Simulation summary

We ran OFR2 on Mo3Co2Ni (space group P-6m2) (on the lattice of Mo3Ru2Ni) (remark: doubtful) and found that its magnetization M is 0.2 Bohr magnetons per atom. We ran DFT-r2SCAN on Eu3MgSe2Te2 (space group R3m) and found that its magnetization M is 2.6 Bohr magnetons per atom. We ran PBEsol+SOC on RbErTe2 (space group #166) and found that its magnetization M is 0.7 Bohr magnetons per atom. We ran DFT-PBEsol on RbFeF6 (space group #166) (on the lattice of RbRuF6) and found that its magnetization M is 0.4 Bohr magnetons per atom. When Mn2FeIn (space group #123) is calculated with AM05, the magnetization M is 1.9 Bohr magnetons per atom. We ran LDA (VWN) on L10 CoPt (space group P4/mmm) and found that its magnetization M is 1.1 Bohr magnetons per atom. Experiment gives it a net moment of 1.2 μB/atom. We ran DFT-r2SCAN on Mg2Sc2MoWO8 (space group #12) (at 10 GPa) (remark: not the ground state) and found that its magnetization M is 0.0 Bohr magnetons per atom. When WPtNi (space group #129) is calculated with DFT-HSE06, the magnetization M is 0.4 Bohr magnetons per atom. We ran DFT-r2SCAN on Fe3Ge (space group Fm-3m) (+2.4% uniaxial strain along [111], other dimensions held) and found that its magnetization M is 1.8 Bohr magnetons per atom. When unstrained Fe3Ge (Fm-3m) is measured, the saturation moment per atom is 1.323 μB (saturation magnetisation). We ran DFT-HSE06 on Mn3ZnC (space group #221) (-2.4% biaxial strain in the (110) plane) and found that its magnetization M is 2.2 Bohr magnetons per atom. As measured, unstrained Mn3ZnC (cubic perovskite, Pm-3m) has a saturation moment per atom of 0.942 μB (ferromagnetic cubic phase, extrapolated from 231 K). We ran DFT-PBEsol on CsCl-type CoFe (-3% biaxial strain in the (111) plane) and found that its magnetization M is 2.2 Bohr magnetons per atom. When unstrained CoFe (Pm-3m) is measured, the saturation moment per atom is 2.42 μB (ordered alloy). When CoPt3O6 (space group #65) (at 8 GPa) is calculated with vdW-DF2 (remark: not the ground state), the magnetization M is 0.3 Bohr magnetons per atom. We ran PBEsol+SOC on LaCo5Al2 (space group I4/mmm) and found that its magnetization M is 0.3 Bohr magnetons per atom. When Ti2Ru (space group #164) is calculated with WC, the magnetization M is 0.2 Bohr magnetons per atom. We ran r2SCAN+SOC on Pt7Ni (space group #225) (remark: doubtful) and found that its magnetization M is 0.3 Bohr magnetons per atom. We ran DFT-r2SCAN on Fr2MnI5Cl (space group #107) and found that its magnetization M is 0.3 Bohr magnetons per atom.